Computed values

LDA gives NiCo<sub>2</sub>Ge<sub>2</sub> in P4/mbm (at 10 GPa) an electronic density of states near the Fermi level (within about 0.2 eV) of 0.654 states/eV per atom.

PET-OMat-S (machine-learned potential) predicts that VCuCd<sub>2</sub> in P4/mmm (with the lattice vectors of VCuGa<sub>2</sub>) (remark: doubtful: a control may not isolate what it is meant to, or may not be quite as described) has an incompressibility of 290 GPa.

GGA-PBEsol predicts that FeSeO in P2<sub>1</sub>/c (biaxially strained by +2.4% in the (100) plane, cell otherwise fixed) has a strain energy E<sub>s</sub> of 16.81 meV per atom and an average in-plane stress (tensile positive) of 9.130 GPa.

HISS+SOC gives ScZr<sub>4</sub>TiGe<sub>4</sub> in P4/m a mean atomic volume of 18.7 Å3/atom.

PBEsol0 gives SrCaFeN<sub>2</sub> in C2/m a theoretical direct gap E<sub>g</sub>,dir of 3.005 eV and a highest spin moment of any atom of 3.209 Bohr magnetons.

r²SCAN gives Cr<sub>3</sub>WTi<sub>2</sub>C<sub>6</sub> in C2/m (-1.5% axial strain in the [010] direction) a mean atomic volume of 9.5 Å3/atom.

Experimentally, K2PuCl6 (C2/m) has a volume of 31.14 Å³/atom (diffraction). PET-OMat-S (machine-learned potential) predicts that K2PuCl6 in C2/m has a mean atomic volume of 33.9 Å3/atom.

SCAN gives NiCrSb2 in P63/mmc (on the lattice of NiWSb2) a magnetic moment of 0.83 μB per atom.